We ran DFT (LDA) on GeYSbS4 in I-4m2 and found that its formation energy is -0.93 eV atom⁻¹.

We ran DFT (PBE) on Co3AlB in Pm-3m and found that its net magnetization is 0.21 μB per atom.

When LuTaO4 in Cmmm is calculated with DFT (LDA) (remark: doubtful), the effective mass of electrons is 0.88 mₑ.

When PbGeSbAs in R3m, No. 160 is calculated with rev-vdW-DF2, the formation energy is 0.11 eV atom⁻¹.

When a free-standing 2D crystal of HfZrS$_4$ (in-plane uniaxial ε = +3%, ⊥ shortest lattice translation) is calculated with PBE+SOC, the calculated VBM–CBM gap is 1.20 eV.

When In$_4$AlGa$_3$N$_7$As in Pm, No. 6 is calculated with PET-MAD-S 1.6 (machine-learned potential), the Hill shear modulus is 68.09 GPa and the E$_{VRH}$ is 176.2 GPa.

When SrBiSbO6 in P312 (at 20 GPa) is calculated with DFT (PBEsol), the relative change in volume ΔV/V$_0$ is -16.00 %.

We ran SevenNet-0 (machine-learned potential) on ZnSiN2 in P-6m2 and found that its volume is 10.3 Å^3/atom.

We ran DFT (r2SCAN) on Pb$_2$NbZrO$_6$ in P4/mmm, No. 123 (+2% (001) biaxial strain) and found that its average DOS within approximately ±0.2 eV of the Fermi level is 0.356 states/eV per atom, its strain energy E$_s$ is 10.92 meV atom⁻¹ and its average in-plane normal stress (+ tensile, − compressive) is 6.043 GPa.

We ran DFT (PBE) on Sc3AlN4 in R-3m and found that its calculated min. direct gap is 1.504 eV.

We ran DFT (PBEsol) on CoNi$_4$Cu$_5$ in P$\bar{6}$m2, No. 187 (remark: doubtful) and found that its unit-cell edge length a is 2.458 Å, its cell parameter along the c axis is 20.50 Å, its ρ is 9.464 g/cm³, its mean NN distance is 2.458 Å, its minimum distance from Co to its nearest neighbors is 2.458 Å and its longest Co bond length in the first coordination shell is 2.491 Å.

We ran optB88-vdW on Ta$_5$VC$_6$ in C2/m, No. 12 and found that its volume is 11.0 Å^3/atom.

We ran DFT (LDA) on TiSi$_7$C$_8$ in P3m1, No. 156 and found that its lowest optical-branch frequency at the BZ center (negative for an imaginary mode) is 63.23 cm^-1, its relative permittivity ε$_r$ (electronic contribution, averaged over directions) is 8.574 and its mean long-wavelength refractive index is 2.928.

When MnCoPd in P3m1, No. 156 is calculated with DFT (LDA), the average DOS within approximately ±0.2 eV of the Fermi level is 1.654 states/eV per atom, the Fermi-surface average of v$_F$ is 2.018 10⁵ m/s, the degree of spin polarisation around E$_F$ is -35.70 % and the maximum local spin moment is 3.130 Bohr magnetons.

We ran DFT (PBEsol) on In in Pm$\bar{3}$m, No. 221 and found that its average DOS within approximately ±0.2 eV of the Fermi level is 0.531 states/eV per atom.

We ran DFT (PBEsol) on BaSrZrHfO6 in Pmmm (at 2.5 GPa) and found that its calculated min. direct gap is 3.453 eV.

Experimentally, RuTi (Pm-3m) has a volume of 14.47 Å³/atom (diffraction). When B2 RuTi is calculated with r²SCAN+rVV10, the volume is 14.4 Å^3/atom.

When VSe in P63/mmc is calculated with DFT (PBE) (remark: not the ground state), the formation energy is -0.50 eV atom⁻¹.

We ran PET-OMat-S (machine-learned potential) on PtNi$_2$Cu in P$\bar{6}$m2, No. 187 and found that its bulk modulus K is 193 GPa.

We ran DFT (PBEsol) on MgCu$_2$Se$_2$ in P$\bar{4}$m2, No. 115 (remark: doubtful) and found that its Hill shear modulus is 21.85 GPa, its E$_{VRH}$ is 59.28 GPa, its elastic modulus C$_{11}$ is 106.4 GPa, its elastic modulus C$_{12}$ is 50.75 GPa, its elastic modulus C$_{13}$ is 56.04 GPa and its elastic modulus C$_{33}$ is 84.48 GPa.

When θ-CuGa$_2$ in P4/mmm, No. 123 (+1.5% (001) biaxial strain) is calculated with DFT (LDA), the average DOS within approximately ±0.2 eV of the Fermi level is 0.268 states/eV per atom, the Fermi-surface average of v$_F$ is 10.71 10⁵ m/s and the average in-plane normal stress (+ tensile, − compressive) is 1.989 GPa.

When K$_5$Ag$_3$ in P3m1, No. 156 is calculated with DFT (PBEsol) (remark: doubtful: it includes the strain energy of another functional's geometry), the formation energy is 0.19 eV atom⁻¹.

When Pb$_2$ZrGeO$_6$ in I4mm, No. 107 (Amm2 ordering, 100% unlike pairs) is calculated with SevenNet-0+D3(BJ) (machine-learned potential), the volume is 12.9 Å^3/atom.

When Sr$_2$CuO$_3$ in Immm, No. 71 (-1.5% [010] uniaxial strain) is calculated with DFT (PBEsol), the average DOS within approximately ±0.2 eV of the Fermi level is 0.119 states/eV per atom, the strain energy E$_s$ is 1.862 meV atom⁻¹ and the applied uniaxial stress (σ > 0 for tension) is -2.929 GPa.

We ran DFT (PBE) on Hf$_3$NbC$_2$N$_2$ in Cm, No. 8 (-1.5% [001] uniaxial strain) and found that its longest Nb bond length in the first coordination shell is 2.331 Å and its average Poisson strain is 0.371 %.

When Ti3Co3Ge2Si in P-62m is calculated with DFT (PBEsol), the volume is 13.0 Å^3/atom.

When Sr$_2$HfFeO$_6$ in Fm$\bar{3}$m, No. 225 (ferromagnetically ordered) is calculated with DFT (PBE), the volume is 12.4 Å^3/atom.

When RuCoSnAl in P4mm, No. 99 (-2% (001) biaxial strain) is calculated with DFT (PBE), the net magnetization is 0.10 μB per atom.

When B2 CoFe in Pm-3m is calculated with DFT (PBEsol), the longitudinal acoustic velocity (polycrystalline average) is 6.354 km/s, the speed of sound (shear waves, polycrystal) is 3.393 km/s and the Debye temperature derived from elastic moduli is 507.9 K.

In the lab, InSb (F-43m) shows a band gap of 0.16 eV. When InSb in Pa$\bar{3}$, No. 205 is calculated with HSEsol, the calculated VBM–CBM gap is 0.00 eV.

We ran DFT (r2SCAN) on Sn3Hf3P5N3 in P-6 and found that its formation energy is -0.38 eV atom⁻¹.

We ran vdW-DF-C09 on Tl-2201 (Tl$_2$Ba$_2$CuO$_6$) in I4/mmm, No. 139 and found that its calculated VBM–CBM gap is 0.00 eV.